Compound & Space group & System & measured & Method & Remark & Result \\
\hline
tetragonal CuIrMg4 & I422 & at 5 gigapascals & - & HISS & - & density of states within about 0.2 eV of the Fermi level 0.121 states/eV per atom \\
trigonal SnHf2S6 & P-3m1 & at 0.5 gigapascals & - & r2SCAN+D3(BJ) & without LO-TO splitting & highest zone-center phonon frequency 366 cm⁻¹ \\
Zr3Ti6CN2 & C2/m & - & - & r2SCAN & - & density of states within about 0.4 eV of the Fermi level 0.653 states/eV per atom; highest zone-centre vibration of the computed cell 652.8 cm⁻¹; energy of mixing from ZrTi2N and ZrTi2C in the Cmmm structure -3.284 meV/atom \\
rhombohedral Sr2SBr2 & R-3m & - & - & HSE06+D3 & - & computed band gap 4.69 eV \\
SrCu2GeS3Se & P1 & - & - & PBEsol & - & bulk modulus 42 GPa \\
AcAg2BSe3S & P1 & - & - & PBEsol & - & transverse speed of sound in a polycrystal 1.865 km/s; elastic Debye temperature 224.6 K \\
monoclinic GaIn2AsSb2 & Cm & - & - & PBEsol & - & volume 23.9 Å³ per atom \\
BaZnO2 & Cmcm & - & BaZnO2 (P3121): volume 17.00 Å³/atom (diffraction) & rigid-ion Morse (force field) & - & volume 15.5 Å³ per atom \\